compound & space group & functional & result & measured \\
\hline
Bi2O2(TeO3) & Aem2 & r2SCAN+D4 & mean atomic volume 16.4 Å³ per atom & volume = 16.48 Å³/atom (diffraction) \\
Ba7Mg26P7 & P4/mmm & DFT (PBEsol) & magnetic moment per atom 0.01 Bohr magnetons per atom & - \\
MnRhIrSi & R-3m & DFT (PBE) & E$_{form}$ -0.45 eV per atom & - \\
W$_{2}$TcAsSe$_{5}$ & Cm, monoclinic & optB86b-vdW & mean atomic volume 20.3 Å³ per atom & - \\